Simulation summary

TbN (terbium(III) nitride) [Fm-3m] by SCAN → atomic volume 14.8 Å^3/atom [measured: volume = 15.01 Å³/atom (diffraction)]
NaB3O5 (sodium triborate) [P21/c] by vdW-DF2 → theoretical band gap 4.91 eV
NbF5 (niobium(V) fluoride) [C2/m] by HSE06+D3 → unit cell dimension a 9.595 angstrom, b-axis length 14.422 angstrom, c-axis length 5.076 angstrom, β 96.48 ° [measured: a = 9.627, b = 14.456, c = 5.128 Å (293 K, powder XRD, on the paper's own axes)]
LaCuOSe (lanthanum copper oxyselenide) [P4/nmm] by r²SCAN+rVV10 → unit cell dimension a 4.043 angstrom, c-axis length 8.735 angstrom [measured: a = 4.067, c = 8.797 Å (diffraction)]
IrO2 (iridium(IV) oxide) [P42/mnm] by DFT (r2SCAN) → μ_spin(Ir) 0.00 μ_B
Sr(NO3)2 (strontium dinitrate) [Pa-3] by vdW-DF-cx → G_iso 13.5 GPa, E (polycrystalline average) 35.8 GPa, ν_iso 0.322, second-order elastic constant C11 44.4 GPa, second-order elastic constant C12 28.2 GPa, second-order elastic constant C13 28.2 GPa [measured: shear modulus = 13.8 GPa (298 K, Hill average of single-crystal elastic constants), Young's modulus = 36 GPa (298 K, Hill average of single-crystal elastic constants), Poisson's ratio = 0.302 (298 K, Hill average of single-crystal elastic constants), C11 = 42.55 GPa (cubic, single crystal, 293 K), C12 = 29.21 GPa (293 K, ultrasonic)]
MgO (magnesium monoxide) by PBE+D3 → G_iso 129 GPa, E (polycrystalline average) 305 GPa, ν_iso 0.181, second-order elastic constant C11 302 GPa, second-order elastic constant C12 87.9 GPa, second-order elastic constant C13 87.9 GPa [measured: shear modulus = 130.3 GPa (periclase, 298 K, isotropic average), Young's modulus = 332 GPa (polycrystal), Poisson's ratio = 0.18 (rock salt, 293 K), C11 = 297.8 GPa (periclase, single crystal, 298 K), C12 = 95 GPa (cubic, single crystal, 298 K)]
Na2IrO3 [C2/m] by DFT-LDA → μ_spin(Ir) 0.43 μ_B [measured: ordered moment = 0.22 μB (for Ir, at a low temperature, by neutron diffraction, on a single crystal)]
bcc elemental chromium by rVV10 → μ_spin(Cr) 0.75 μ_B [measured: ordered moment = 0.59 μB (for Cr)]
andradite (Ca3Fe2O12Si3) by r²SCAN0 → atomic volume 10.8 Å^3/atom [measured: volume = 10.95 Å³/atom (200 K, diffraction)]
BaTi5O11 (barium pentatitanate) [P21/c] by HSEsol → theoretical band gap 4.35 eV
1T-platinum disulphide by HSEsol → theoretical min. direct gap 1.99 eV
Ruddlesden-Popper distrontium titanate [I4/mmm] by HSEsol (remark: without LO-TO splitting) → highest optical phonon frequency at Γ 590 1/cm [measured: highest zone-centre phonon = 578 cm⁻¹ (powder, Raman)]
defect chalcopyrite mercury gallium sulfide by rVV10 → atomic volume 23.4 Å^3/atom [measured: volume = 22.21 Å³/atom (diffraction)]
CuB2O4 (copper(II) metaborate) [I-42d] by B3LYP → unit cell dimension a 11.551 angstrom, c-axis length 5.675 angstrom [measured: a = 11.506, c = 5.644 Å (diffraction)]
NaCl-type cerium monosulfide by revPBE → G_iso 49.7 GPa, E (polycrystalline average) 121 GPa, ν_iso 0.214, second-order elastic constant C11 202 GPa, second-order elastic constant C12 4.1 GPa, second-order elastic constant C13 4.1 GPa